monoclinic CsK2Cl3 [C2/m] | LDA | elastic Debye temperature θ_D 229.6 K
B2 BeCo | rev-vdW-DF2 | cell volume per atom 8.6 Å3/atom; vs observed: volume 8.85 Å³/atom (diffraction)
monoclinic WMoS4 [Pm] | PBE+D3(BJ) | formation enthalpy -0.99 eV atom⁻¹
NiAl, (001) surface slab, ca. 10 Å thick, in the ordered crystal's own setting, outermost Al sites occupied by Sn | PBE | mean density of states in a window of roughly ±0.2 eV centred on E_F 0.544 states/eV per atom
monoclinic In2GaAl3P3As3 [Cm], (010) surface plane, film thickness 6.1 Å | HSE06 | E_vac − E_VBM 5.67 eV
tetragonal Pt3Te2 [I4/mmm], free-standing 2D crystal, 1 monolayer | PBE+D3(BJ) (remark: doubtful) | mean density of states in a window of roughly ±0.2 eV centred on E_F 0.391 states/eV per atom
AlN, (10-10) surface plane, film thickness 13.5 Å | rSCAN | CBM depth below vacuum 2.79 eV; vs observed: AlN (wurtzite, P63mc): electron affinity 1.9 eV (298 K)
triclinic BiSbAsPO10 [P1] | MACE-MPA-0 (machine-learned potential) | bulk modulus K 59 GPa
trigonal Si3H [P-3m1] | HSE06@PBE | calculated bandgap 1.49 eV
PbSn4Se5 [I4/mmm], (110) surface, 6.0 Å film | PBE | E_vac − E_VBM 3.96 eV
hexagonal ZrWC2 [P-6m2], (11-20) surface plane, film thickness 4.6 Å | r²SCAN+SOC | mean density of states in a window of roughly ±0.2 eV centred on E_F 0.678 states/eV per atom
monoclinic NaZrAl4 [Pm], In-for-Al substitution (InAl) (site 1 of 4), 1 out of 16 | PET-OMat-S (machine-learned potential) | substitution energy E_sub 0.11 eV
monoclinic SnSiO4 [P2_1] | PBEsol | formation enthalpy -2.11 eV atom⁻¹
monoclinic Sc4AlGaN6 [C2/m], (010) surface plane, film thickness 13.8 Å | vdW-DF-cx (remark: doubtful: it includes the strain energy of another functional's geometry) | surface energy per unit area 3.06 J m-2
orthorhombic HfTaSi [Pnma], (010) surface plane, film thickness 7.2 Å | optB88-vdW | workfunction 4.08 eV
orthorhombic TaNbN2 [Imm2], (010) surface plane, film thickness 8.6 Å | PBE | calculated bandgap 0.00 eV